Q: What does r²SCAN give for VMnNa₂F₇ in Imma, #74?
A: The total magnetic moment per atom is 0.6 μ_B/atom.

Q: What does PET-OMat-S (machine-learned potential) give for LaGa3Te4 in I422 (remark: without LO-TO splitting)?
A: The highest phonon wavenumber at q = 0 (without LO–TO splitting) is 171 cm⁻¹.

Task: estimate the GGA-PBE result for Cd₃Au₂Ni₃ in Pmmm, #47 (+1.6% equibiaxial strain in (001)).
Answer: a 3.964 Å, lattice parameter b 4.108 Å, c 7.968 Å, ρ 11.61 g/cc, average distance from each atom to its closest neighbor 2.757 Å and shortest Ni–neighbor distance in the first coordination shell 2.717 Å

Q: What does GGA-PBEsol give for beta-NaS (+0.5% equibiaxial strain in (0001))?
A: The a is 4.478 Å, the c is 10.02 Å, the ρ is 2.102 g/cc, the average distance from each atom to its closest neighbor is 2.517 Å, the shortest Na–neighbor distance in the first coordination shell is 2.801 Å and the maximum first-shell Na–neighbour separation r_max is 2.952 Å.
Measurements on unstrained NaS (β, Li2O2 type, P63/mmc) find a density of 2.05 g/cm³. Measurements on unstrained NaS (P63/mmc) find a = 4.494, c = 10.228 Å (X-ray rotation and powder photographs).